DFT results

Task: estimate the PBEsol result for Sr2SnTiO6 (Fm-3m) (at 10 GPa).
Answer: cell length a 7.823 Å, density 6.073 g/cc, nearest-neighbor distance averaged over all atoms 2.090 Å, minimum first-shell coordination distance d_min of Sr 2.766 Å, longest Sr bond length in the first coordination shell 2.766 Å and relative volume variation -5.085 %

Task: estimate the PBE result for Tb2Co21C6 (Fm-3m).
Answer: cell length a 10.55 Å

Q: What does PBE give for Ba2TiMoO6 (P4/mmm)?
A: The cell length a is 4.026 Å, the cell length c is 8.139 Å, the density is 6.477 g/cc, the nearest-neighbor distance averaged over all atoms is 2.176 Å, the minimum first-shell coordination distance d_min of Mo is 2.013 Å and the longest Mo bond length in the first coordination shell is 2.050 Å.

Task: estimate the PBE result for MgZrOs2C4 (P4mm).
Answer: cell length a 3.669 Å, cell length c 7.295 Å, density 9.198 g/cc, nearest-neighbor distance averaged over all atoms 1.776 Å, minimum first-shell coordination distance d_min of Mg 2.127 Å and longest Mg bond length in the first coordination shell 2.127 Å

Task: estimate the PBEsol result for Co3Ni2 (C2/m).
Answer: cell length a 7.688 Å, lattice parameter b 3.478 Å, cell length c 5.436 Å, density 9.428 g/cc, nearest-neighbor distance averaged over all atoms 2.427 Å and β (conventional cell) 134.5 deg

Task: estimate the PBE+D3(BJ) result for WMoS2Te2 (P3m1) (+0.75% biaxial strain in the (0001) plane).
Answer: cell length a 3.345 Å, cell length c 12.92 Å, density 7.947 g/cc, nearest-neighbor distance averaged over all atoms 2.524 Å, minimum first-shell coordination distance d_min of Mo 2.426 Å and longest Mo bond length in the first coordination shell 2.710 Å

Q: What does PBEsol give for Hf6CoNi3Si6 (Cm) (biaxial ε∥ = +0.75%, (001) plane)?
A: The cell length a is 9.855 Å, the lattice parameter b is 3.831 Å, the cell length c is 12.70 Å, the density is 10.22 g/cc, the nearest-neighbor distance averaged over all atoms is 2.436 Å and the minimum first-shell coordination distance d_min of Si is 2.253 Å.

Q: What does PBE give for HfZrRe2Si2 (P-62m)?
A: The cell length a is 6.980 Å, the cell length c is 6.836 Å, the density is 12.06 g/cc and the nearest-neighbor distance averaged over all atoms is 2.590 Å.

Q: What does PBE give for LuFeB3P (Pbam)?
A: The cell length a is 6.046 Å, the lattice parameter b is 11.90 Å and the cell length c is 3.505 Å.

Q: What does PBEsol give for Mg2SnS3 (Immm)?
A: The cell length a is 3.776 Å, the lattice parameter b is 5.490 Å, the cell length c is 11.49 Å, the density is 3.675 g/cc and the nearest-neighbor distance averaged over all atoms is 2.614 Å.

Q: What does PBEsol give for FeCoPdNi (Pmmm)?
A: The cell length a is 3.561 Å, the lattice parameter b is 3.582 Å, the cell length c is 3.693 Å, the density is 9.866 g/cc and the nearest-neighbor distance averaged over all atoms is 2.525 Å.

Task: estimate the PBEsol result for Bi2FeAlO6 (P4/mmm).
Answer: cell length a 3.758 Å, cell length c 7.594 Å, density 9.241 g/cc, nearest-neighbor distance averaged over all atoms 2.036 Å, minimum first-shell coordination distance d_min of O 1.879 Å and longest O bond length in the first coordination shell 1.911 Å

Q: What does PBE give for CrMn3Ge4 (R3) (-1.2% uniaxial strain along [0001])?
A: The cell length a is 6.763 Å, the cell length c is 8.157 Å, the density is 7.822 g/cc, the nearest-neighbor distance averaged over all atoms is 2.421 Å, the minimum first-shell coordination distance d_min of Cr is 2.401 Å and the longest Cr bond length in the first coordination shell is 2.924 Å.

Task: estimate the PBE+D3(BJ) result for Ruddlesden–Popper Sr3Co2O5Cl2.
Answer: cell length a 3.838 Å, cell length c 24.11 Å, density 4.971 g/cc, nearest-neighbor distance averaged over all atoms 2.247 Å, minimum first-shell coordination distance d_min of Co 1.837 Å and longest Co bond length in the first coordination shell 1.936 Å
As measured, it has a = 3.914, c = 24.01 Å (diffraction).

Task: estimate the PBE result for Mn2IrCu (Pmmm) (ε_[100] = +2.4%, uniaxial).
Answer: cell length a 2.790 Å, lattice parameter b 3.618 Å, cell length c 5.266 Å, density 11.42 g/cc, nearest-neighbor distance averaged over all atoms 2.604 Å and minimum first-shell coordination distance d_min of Mn 2.580 Å

Q: What does PBEsol give for a two-dimensional crystal of HfZrSe4 (in-plane uniaxial ε = -1.2%, ⊥ shortest lattice translation)?
A: The cell length a is 3.738 Å, the lattice parameter b is 6.366 Å, the nearest-neighbor distance averaged over all atoms is 2.654 Å, the thickness between the outermost atoms is 3.171 Å, the minimum first-shell coordination distance d_min of Hf is 2.647 Å and the longest Hf bond length in the first coordination shell is 2.660 Å.

Task: estimate the r2SCAN+rVV10 result for SnHfO3 (R-3) (biaxial ε∥ = -1.5%, (0001) plane).
Answer: cell length a 5.284 Å, cell length c 20.56 Å, density 6.916 g/cc, nearest-neighbor distance averaged over all atoms 2.075 Å, minimum first-shell coordination distance d_min of Sn 2.141 Å and longest Sn bond length in the first coordination shell 2.141 Å

Task: estimate the r2SCAN+D3(BJ) result for SnW2MoS8 (P3m1) (-2% uniaxial strain along [11-20]).
Answer: cell length a 3.268 Å, cell length c 24.65 Å, density 6.193 g/cc, nearest-neighbor distance averaged over all atoms 2.435 Å, minimum first-shell coordination distance d_min of W 2.416 Å and longest W bond length in the first coordination shell 2.436 Å

Q: What does LDA give for RbGaCuAs2 (P-4m2) (at 6 GPa)?
A: The cell length a is 3.717 Å, the cell length c is 8.114 Å, the density is 5.460 g/cc, the nearest-neighbor distance averaged over all atoms is 2.567 Å, the minimum first-shell coordination distance d_min of Rb is 3.106 Å and the longest Rb bond length in the first coordination shell is 3.106 Å.

Task: estimate the PBE result for Si8C7Ge (Pm) (+0.75% uniaxial strain along [001]).
Answer: cell length a 7.643 Å, lattice parameter b 3.146 Å, cell length c 7.726 Å, density 3.414 g/cc, nearest-neighbor distance averaged over all atoms 1.926 Å and minimum first-shell coordination distance d_min of C 1.872 Å

Task: estimate the PBE result for face-centered cubic Ru.
Answer: cell length a 3.810 Å, density 12.14 g/cc and nearest-neighbor distance averaged over all atoms 2.694 Å
Experimentally, Ru (hexagonal, P63/mmc) has a density of 12.3 g/cm³ (298 K).

Task: estimate the r2SCAN result for Pb3Hg2Te5 (C2/m).
Answer: cell length a 14.81 Å, lattice parameter b 4.513 Å, cell length c 10.98 Å, density 8.557 g/cc, nearest-neighbor distance averaged over all atoms 3.126 Å and β (conventional cell) 118.6 deg

Q: What does PBEsol give for Nb4Cr4CN3 (Amm2)?
A: The cell length a is 3.015 Å, the lattice parameter b is 6.028 Å, the cell length c is 14.51 Å, the density is 7.982 g/cc, the nearest-neighbor distance averaged over all atoms is 2.046 Å and the minimum first-shell coordination distance d_min of Nb is 2.134 Å.

Q: What does PBEsol give for Ti2NbVO8 (Pmmm) (biaxial ε∥ = -1%, (100) plane)?
A: The cell length a is 2.970 Å, the lattice parameter b is 6.467 Å, the cell length c is 6.530 Å, the density is 4.866 g/cc, the nearest-neighbor distance averaged over all atoms is 1.958 Å and the minimum first-shell coordination distance d_min of O is 1.952 Å.

Task: estimate the PBE result for RbCuMnN2 (P-4m2).
Answer: cell length a 3.612 Å, cell length c 6.386 Å, density 4.622 g/cc, nearest-neighbor distance averaged over all atoms 2.189 Å, minimum first-shell coordination distance d_min of Mn 1.998 Å and longest Mn bond length in the first coordination shell 1.998 Å

Task: estimate the PBE+D3(BJ) result for Ga4TeSe3 (P3m1) (+2.4% uniaxial strain along [11-20]).
Answer: cell length a 3.865 Å, cell length c 16.03 Å, density 5.081 g/cc, nearest-neighbor distance averaged over all atoms 2.492 Å, minimum first-shell coordination distance d_min of Ga 2.446 Å and longest Ga bond length in the first coordination shell 2.633 Å

Q: What does PBEsol give for Cu2AuAl (Fm-3m) (at 2.5 GPa)?
A: The cell length a is 5.978 Å, the density is 10.91 g/cc, the nearest-neighbor distance averaged over all atoms is 2.588 Å, the minimum first-shell coordination distance d_min of Cu is 2.588 Å, the longest Cu bond length in the first coordination shell is 2.588 Å and the relative volume variation is -1.539 %.

Q: What does PBE give for La2BiAl3S9 (Cmmm) (at 6 GPa)?
A: The cell length a is 6.456 Å, the lattice parameter b is 19.59 Å, the cell length c is 4.558 Å, the density is 4.933 g/cc, the nearest-neighbor distance averaged over all atoms is 2.431 Å and the ⟨dNN⟩ (Bi site, 12-fold coordination) is 3.198 Å.

Task: estimate the PBE result for NaBiO2 (P4mm) (at 5 GPa).
Answer: cell length a 4.092 Å, cell length c 3.456 Å, density 7.575 g/cc, nearest-neighbor distance averaged over all atoms 2.241 Å, minimum first-shell coordination distance d_min of Na 2.285 Å and longest Na bond length in the first coordination shell 2.285 Å

Task: estimate the PBEsol result for ScPb2TaO6 (Amm2) (ε_[001] = -1%, uniaxial).
Answer: cell length a 8.107 Å, lattice parameter b 5.773 Å, cell length c 5.780 Å, density 9.040 g/cc, nearest-neighbor distance averaged over all atoms 2.041 Å and minimum first-shell coordination distance d_min of Ta 1.896 Å

Task: estimate the PBEsol result for a two-dimensional crystal of NbSnS4.
Answer: cell length a 3.489 Å, lattice parameter b 6.404 Å, nearest-neighbor distance averaged over all atoms 2.483 Å and thickness between the outermost atoms 2.891 Å

Task: estimate the LDA result for LaYNb2O8 (C2).
Answer: cell length a 7.038 Å, lattice parameter b 11.01 Å, cell length c 5.063 Å, density 6.019 g/cc, nearest-neighbor distance averaged over all atoms 1.955 Å and β (conventional cell) 130.4 deg